Computed values

Calculations on LaTlSe2 (R-3m) with DFT-r2SCAN yield a compression modulus of 38 GPa.
With TPSSh, we obtain for C16H10O4S10 (P-1) (at p = 1 GPa) a computed electronic band gap of 1.24 eV.
Calculations on C2H12N12O4 (C2/c) (at p = 3 GPa) with HSE06+D3 yield a d_max from O to its first coordination shell of 1.005 angstrom and a relative change in volume ΔV/V0 of -8.394 %.
With DFT (LDA), we obtain for Si2Te (Cmcm) a cell volume per atom of 24.5 Å³ per atom.
With rVV10, we obtain for C4H4O2 (P21) (at 1 GPa) a cell volume per atom of 9.2 Å³ per atom. When C4H4O2 (P21) at ambient pressure is measured, the volume is 10.73 Å³/atom (262 K, diffraction).
Calculations on Sr2NCl (R-3m) with DFT-PBEsol yield a lowest optical phonon frequency at Γ (imaginary shown as negative) of 108.5 cm-1.
With DFT-r2SCAN, we obtain for Sn2Si2CGe3 (Cmm2) (strained +4.5% in shear between [001] and [010]) a DOS within ~0.2 eV of EF of 0.127 states/eV per atom, an E_strained − E_unstrained of 7.702 meV per atom and a stress in shear of 2.567 GPa.
With SevenNet-l3i5 (machine-learned potential), we obtain for Ca2ScPt7P3 (I-4m2) a cell volume per atom of 17.5 Å³ per atom.
Calculations on MgV2O5 (Cmcm) (uniaxial strain ε = +1.2% along [001]) with DFT-PBEsol yield a cell volume per atom of 12.6 Å³ per atom.
With DFT-r2SCAN, we obtain for a two-dimensional crystal of ordered SnSe0.75Te0.25 (ε_biax = +2.25% in plane) a conduction band minimum below the vacuum level of 3.34 eV.
Calculations on Rb3KCu2As2 (Pm) (fixed Rb3KCu2P2 cell) with DFT-HSE06 yield a computed lowest direct band-gap energy E_dir of 1.895 eV.
Calculations on Sc4PTeSeS (P2/m) with PET-OMAD-S (machine-learned potential) yield a compression modulus of 89 GPa.
With PET-MAD-S 1.6+D3(BJ) (machine-learned potential), we obtain for As2SO2 (C2) ((001)-plane biaxial strain: +4.5%, cell clamped out of plane) an E_strained − E_unstrained of 17.93 meV per atom and an average in-plane normal stress (+ tensile, − compressive) of 2.989 GPa.
With PET-OMat-S (machine-learned potential), we obtain for TaMoCo5Ni (P4/mmm) a compression modulus of 227 GPa.
With DFT-r2SCAN, we obtain for TiNb5B3 (R3) (fixed TiNb5C3 cell) a DOS within ~0.2 eV of EF of 0.546 states/eV per atom.
Calculations on Sr3Ca3As4Bi2 (P-62m) with r²SCANh yield a computed electronic band gap of 0.31 eV.